Calculated properties

At the DFT (LDA) level, Zr4Si2CN (No. 164) shows a cell volume per atom of 15.3 Å³/atom.
At the PET-OMat-S (machine-learned potential) level, intermetallic Cr3Fe (No. 63) shows a frequency of the lowest Γ-point optical mode (negative values denote imaginary frequencies) of 140.6 1/cm.
At the BEEF-vdW level, ordered In0.25Ga0.75As0.25Sb0.75 (No. 38) shows a cell volume per atom of 30.5 Å³/atom.
According to DFT-HSE06, ordered Cd0.2Hg0.6Zn0.2Te (No. 160) has a calculated band gap Eg of 0.39 eV.
According to BEEF-vdW, intermetallic Zr4PtCu (No. 97) (+1% biaxial strain parallel to (100)) has a calculated band gap Eg of 0.00 eV.
According to DFT-PBEsol, intermetallic TiNiAl4 (No. 13) has a density of electronic states g(E) within roughly 0.4 eV on either side of the Fermi level of 0.617 states/eV per atom and a relative energy E_rel (reference: F222 ordering) of -76.47 meV/atom.
At the DFT-r2SCAN level, CuZrF6 (P-1) shows a cell volume per atom of 14.0 Å³/atom.
At the DFT-r2SCAN level, LiAgNaTaTe4 (P222) (remark: doubtful) shows a me* of 1.00 m0.
At the vdW-DF level, the nickel indium bismuth antimonide Ni6In2BiSb (No. 187) shows a density of electronic states g(E) within roughly 0.2 eV on either side of the Fermi level of 0.615 states/eV per atom.
According to DFT-r2SCAN, kesterite Cu2ZnSnSe4 (I-4) has a cell volume per atom of 23.1 Å³/atom. In experiments on Cu2ZnSnSe4 (I-42m), the volume is 22.93 Å³/atom (diffraction).
At the DFT-r2SCAN level, Pb3SnSe3Te (No. 38) shows a length of lattice vector a of 4.404 Å, a b-axis lattice constant of 12.48 Å, a c-axis length of 8.810 Å, a density of 7.580 g/cm³, a mean distance to the closest neighbouring atom of 3.067 Å and a shortest Sn nearest-neighbour distance of 3.012 Å.
According to DFT-r2SCAN, Mo4Au3O12 (Im-3) (-1% biaxial strain in the (001) plane) has a density of 8.677 g/cm³, a mean distance to the closest neighbouring atom of 2.007 Å, a shortest Au nearest-neighbour distance of 2.262 Å, a maximum first-shell Au–neighbour separation r_max of 2.280 Å and a strain perpendicular to the (001) plane of 0.582 %.
At the DFT-r2SCAN level, intermetallic Sc3Co2Zn (No. 123) shows a cell volume per atom of 16.6 Å³/atom.
At the DFT-r2SCAN level, the niobium phosphide NbP2 (No. 12) (-3% biaxial strain parallel to (010)) shows an E_strained − E_unstrained of 37.70 meV/atom and an avg. in-plane stress (+ = tension) of -12.62 GPa.
According to r2SCAN+D3(BJ), ordered WReS2.5Te1.5 (No. 156) (-1% biaxial strain parallel to (0001)) has a calculated band gap Eg of 0.00 eV.
At the DFT (LDA) level, RuCo3 (P4/mmm) (on the lattice of FeCo3) shows a density of electronic states g(E) within roughly 0.2 eV on either side of the Fermi level of 1.619 states/eV per atom, a degree of spin polarisation around EF of -44.00 % and a maximum site-projected spin moment of 1.568 Bohr magnetons.
At the HISS level, intermetallic Ti4Ru2NiAl9 (No. 99) (under uniaxial strain of +3% in the [001] direction) shows a calculated band gap Eg of 0.00 eV.
According to mBJ, HfSiO4 (No. 65) has a harmonic mean of the directional hole effective masses of 1.944 m0.
According to PET-OMat-S (machine-learned potential), intermetallic Ni3Cu5 (No. 99) has a frequency of the lowest Γ-point optical mode (negative values denote imaginary frequencies) of 135.5 1/cm.
At the SevenNet-0+D3(BJ) (machine-learned potential) level, Sr2Ca2PBiO (I4mm) shows a cell volume per atom of 25.8 Å³/atom.
According to M06-SX, N (C2221) (at 2 GPa) has a calculated band gap Eg of 9.79 eV. Measurements on N2 (Pa-3) find an optical gap of 8.5 eV (film, 6 K, VUV absorption).
At the DFT-PBEsol level, intermetallic Ta5Cu (No. 123) shows a cell volume per atom of 16.7 Å³/atom.
According to r2SCAN-L, the magnesium chromium oxide MgCr5O8 (No. 216) has a net magnetic moment μ of 1.14 Bohr magnetons per atom.
At the DFT-PBEsol level, TaGe (Cmmm) shows a density of electronic states g(E) within roughly 0.4 eV on either side of the Fermi level of 0.820 states/eV per atom.